| formula | space group | case | functional | remark | result | measured |
|---|---|---|---|---|---|---|
| CoCa₂TeO₆ | P2₁/c | - | PBEsol | without LO-TO splitting | highest phonon wavenumber at q = 0 (without LO–TO splitting) 614 cm-1 | highest zone-centre phonon = 725 cm⁻¹ (powder, 295 K, unpolarised Raman scattering) |
| AlAg₄Au(0 1 0) surface | Cmmm | thickness t = 6.3 Å | MACE-MPA-0 (machine-learned potential) | - | surface energy γ 0.9 J m⁻² | - |
| Cu₂BeI₄(1 0 1) surface | I4̄2m | thickness t = 10.5 Å | HSE06 | - | computed minimum direct band gap 3.973 eV | - |
| ZnWNb₁₄ | P4/mmm | Hᵢ (q = 0), calculated in a cell of 32 atoms | vdW-DF3-opt1 | - | average DOS within approximately ±0.4 eV of the Fermi level 1.018 states/eV per atom | - |
| Ga₃BAs₄ | P1 | V_As (q = 0) (site 1 of 4), calculated in a cell of 32 atoms | r2SCAN | doubtful: the result may have an error that comes from the set-up or the analysis | average outward displacement of the defect's nearest neighbors 0.511 Å | - |
| VTaSi₂As₂ | P4mm | - | r2SCAN+SOC | - | average DOS within approximately ±0.4 eV of the Fermi level 0.247 states/eV per atom | - |
| Sn₆Ir₄Zr | I4̄2m | - | PET-OMAD-S (machine-learned potential) | - | cell volume per atom 21 Å³/atom | - |
| MnAu3 | P63/mmc | (0001) surface, 7.0 Å film | PBEsol+DMFT | not the ground state | largest screened d-shell local moment in the paramagnetic phase 4.057 μB; largest instantaneous d-shell moment m_inst 4.120 μB | - |
| TiTa₂C₃ | P3̄m1 | N_C (site 4 of 4), 1 out of 24 | r2SCAN+SOC | - | average DOS within approximately ±0.4 eV of the Fermi level 0.275 states/eV per atom | - |
| Zn₆AgTi | P4/mmm | Sc_Ti, 1 out of 4 | r2SCAN | - | unit-cell parameter a 4.095 Å; c-axis lattice parameter 7.109 Å; average nearest-neighbor distance at the 12-coordinate dopant site 2.816 Å; relative change in volume per atom 1.337 % | - |
| Ca2CuZn4Si3 | C222 | Sn substituting for Si (4-fold site), 1 in 9 | vdW-DF-cx | doubtful: it includes the strain energy of another functional's geometry | ΔE_sub -0.1 eV | - |
| CoAsTe(0 0 1) surface | P2₁3 | thickness t = 5.9 Å | SCAN+rVV10 | - | computed energy band gap 0.4 eV | - |
| Ru₆TaTi₅ | Immm | Ta_Ru (q = 0) (next to 2 Ta and 6 Ti), 24-atom simulation cell, with respect to the elemental phases | PBEsol | - | ΔEf 1.4 eV | - |
| Bi₂CaF₈ | I4/mmm | - | r2SCAN+SOC | doubtful: it includes the strain energy of another functional's geometry | ΔEf -2.9 eV atom⁻¹ | - |
| PbCsAs | R3m | - | PBEsol | doubtful: it relaxed to a cell whose proportions differ from the given one's by over 8% | ΔEf -0.3 eV atom⁻¹ | - |
| AgCa₂O₆At | R3 | Se_At, 1 out of 4 | r2SCAN | doubtful | ΔE_sub -0.5 eV | - |
| Cu₂Ag₅ | C2/m | Agᵢ (q = 0), calculated in a cell of 35 atoms | PBEsol | - | average DOS within approximately ±0.4 eV of the Fermi level 0.279 states/eV per atom | - |
| H₂HgNCl | Pmma | V_N (q = 0), calculated in a cell of 40 atoms | rVV10 | - | average outward displacement of the defect's nearest neighbors -0.116 Å; largest displacement magnitude among host-lattice atoms 0.597 Å | - |
| Mo₅V₄ | C2/m | - | SevenNet-l3i5 (machine-learned potential) | - | cell volume per atom 15 Å³/atom | - |
| MoCu2Al6 | P-3m1 | Fe substituting for Mo, 1 in 4 | PBEsol | - | ΔE_sub -0.7 eV | - |
| HgGeSe | P21/m | (010) surface, 9.9 Å film | PBEsol | - | mean nearest-neighbour distance 2.655 Å; extent of the slab's atomic coordinates along the surface normal 8.743 Å; min. internuclear distance 2.412 Å | - |
| WCrB₈ | Pmmm | - | OFR2 | - | ΔEf -0.2 eV atom⁻¹ | - |
| ordered Rb₃.₅K₀.₅HClBr₂ | Cm | - | PET-OMat-S (machine-learned potential) | - | ΔEf -1.5 eV atom⁻¹ | - |
| MgScPtAu | F-43m | (110) surface, 4.6 Å film | r2SCAN | doubtful | average DOS within approximately ±0.2 eV of the Fermi level 0.629 states/eV per atom | - |
| BiIn(112̄0) surface | P6̄m2 | thickness t = 5.1 Å | PBEsol | - | surface energy γ 0.4 J m⁻² | - |
| NiCo₂Fe(1 1 0) surface | P4mm | thickness t = 5.2 Å | PET-OMat-S (machine-learned potential) | - | surface energy γ 2.5 J m⁻² | - |
| Ti₂HfTe₆ | P3̄1m | two-dimensional structure, 1 ML | SCAN+rVV10 | doubtful | average DOS within approximately ±0.2 eV of the Fermi level 0.439 states/eV per atom | - |
| ZnCu₄Zr | F4̄3m | V_Cu (q = 0), calculated in a cell of 24 atoms | HSE03 | - | average DOS within approximately ±0.4 eV of the Fermi level 0.320 states/eV per atom | - |
| Ga₂Pt₂ScSr | P3̄m1 | - | PET-OMat-S (machine-learned potential) | - | lowest zone-centre optic mode frequency (negative when imaginary) 59.01 cm-1 | - |
| VZrHfN₃(0 1 0) surface | Imm2 | thickness t = 8.9 Å | r2SCAN | - | electron work function 2.1 eV | - |
| Rh₂WMg(1 1 0) surface | P4/mmm | thickness t = 6.1 Å | PBEsol | - | surface energy γ 2.3 J m⁻² | - |
| SnRu₅Ti₄(1 0 1) surface | P4/mmm | thickness t = 9.0 Å | LDA | - | average DOS within approximately ±0.2 eV of the Fermi level 0.511 states/eV per atom | - |